1. CoSr₂B₂O₆ (C2/m): r2SCAN meta-GGA enthalpy of formation -2.71 eV atom⁻¹
2. Ir₆WMoGe₈ (R3), under an applied pressure of 12 GPa: GGA-PBEsol atomic volume 14.1 Å^3/atom
3. SbOBr (P4/nmm): HSE06+D3 conduction-band effective mass 0.35 m0
4. Rh₄Co₄W (Cm), -1% (100) biaxial strain: HSE12 calculated band gap 0.00 eV
5. YbFe2Ge2 (I4/mmm), spins alternating (110) planes: r²SCAN+rVV10 density of electronic states g(E) within roughly 0.4 eV on either side of the Fermi level 2.518 states/eV per atom, maximum spin magnetic moment on a single atom 2.600 μ_B, relative energy vs. the run started from ferromagnetic order 81.36 meV per Fe atom
6. PbMgSSe (R3m): PET-OMat-S (machine-learned potential) (remark: without LO-TO splitting) highest-frequency Γ mode without LO–TO splitting 226 1/cm
7. OCl₂ (I4₁/amd), under an applied pressure of 0.5 GPa: HSE06+D3(BJ) calculated direct gap Eg,dir 2.861 eV
8. MoV₈Ta (C2/m): HISS density of electronic states g(E) within roughly 0.2 eV on either side of the Fermi level 0.970 states/eV per atom
9. Mo₃Te₂S₂ (C2/m): GGA-PBEsol Mo-site bond distance averaged over the first neighbor shell 2.379 Å
10. Sc2Zn5Hg (Amm2), on the lattice of Sc2Zn5In: WC density of electronic states g(E) within roughly 0.2 eV on either side of the Fermi level 0.507 states/eV per atom
11. SnNiNa₂O₄ (P2/m), moments aligned in the same direction: PBEsol+U net magnetic moment μ 0.25 μB/atom
12. ordered BaMg₀.₇₅Zn₀.₂₅ (P4/mmm): PET-MAD-S 1.6 (machine-learned potential) minimum optical phonon frequency ω_min at the Γ point (imaginary modes negative) 37.16 1/cm
13. Al₄Ni₅Mn (P4/mmm): GGA-PBEsol enthalpy of formation -0.54 eV atom⁻¹
14. Cu₄AgAl₂ (R3m): SevenNet-0 (machine-learned potential) atomic volume 13.8 Å^3/atom
15. body-centered cubic W, -1.5% [110] uniaxial strain, lateral dimensions fixed: GGA-PBEsol density of electronic states g(E) within roughly 0.2 eV on either side of the Fermi level 0.459 states/eV per atom, mean Fermi speed 8.169 10⁵ m/s, strain-induced change in total energy 6.499 meV atom⁻¹, longitudinal stress in uniaxial tension (+) or compression (−) -8.471 GPa
16. PtCuF4 (Immm): r2SCAN meta-GGA unit-cell parameter a 2.910 Å, lattice constant b 7.014 Å, lattice parameter c 7.752 Å, crystallographic density Dx 7.024 g/cm^3, average nearest-neighbor distance 1.942 Å, shortest Pt–neighbor distance in the first coordination shell 1.976 Å
17. ZrSPo (Pnma), +1% uniaxial strain along [100]: rVV10 atomic volume 29.0 Å^3/atom
18. CaIrO3-type Fe₂O₃: r2SCAN meta-GGA atomic volume 9.6 Å^3/atom [experiment: Fe2O3 (R-3c): volume 10.06 Å³/atom (diffraction)]
19. In₈Cu₂AuAg (I4/mmm): GGA-PBEsol atomic volume 21.9 Å^3/atom
20. θ-Al2O3 (C2/m), +3.38% shear strain between [100] and [010]: PET-OMAD-S (machine-learned potential) strain-induced change in total energy 4.086 meV atom⁻¹, shearing stress 4.176 GPa
21. NaLi2IrH6 (P-3m1): SG4 low-frequency dielectric constant 7.6
22. C₁₀H₈ (P2₁/c), under an applied pressure of 1 GPa: r²SCAN+D3(BJ) largest H–ligand distance in the first coordination shell 1.084 Å, ΔV/V0 -6.758 %
23. Ba₄GeTeIBr (Imma), Imma site ordering, fraction of unlike pairs = 50%: r2SCAN meta-GGA atomic volume 43.0 Å^3/atom
24. SnKAs (P6₃mc), -2% (101̄0) biaxial strain: r2SCAN meta-GGA hole effective mass (harmonic mean over directions) 0.350 m0, strain-induced change in total energy 4.912 meV atom⁻¹, half-trace of the in-plane stress tensor (compression negative) -1.247 GPa